Computed values

We ran linear response in r2SCAN on beta-divanadium nitride (P-31m) and found that its r2SCAN electron-phonon coupling strength is 0.45. We ran linear response in r2SCAN on MoRu7 (P-6m2) and found that its r2SCAN electron-phonon coupling strength is 0.54. When RuB2 (Pmmn) is calculated with linear response in r2SCAN, the r2SCAN electron-phonon coupling strength is 0.39. As measured, RuB2 (Pmmn) has an electron–phonon coupling constant of 0.37 (polycrystal, by McMillan's formula, McMillan formula). We ran linear response in r2SCAN on NbV2C (Cmcm) and found that its r2SCAN electron-phonon coupling strength is 0.24. We ran linear response in r2SCAN on TcRu3 (P-6m2) and found that its r2SCAN electron-phonon coupling strength is 0.57. We ran linear response in r2SCAN on NbAl12 (Im-3) and found that its r2SCAN electron-phonon coupling strength is 0.79. We ran linear response in r2SCAN on Ni2RhIn3 (Cmmm) and found that its r2SCAN electron-phonon coupling strength is 0.26.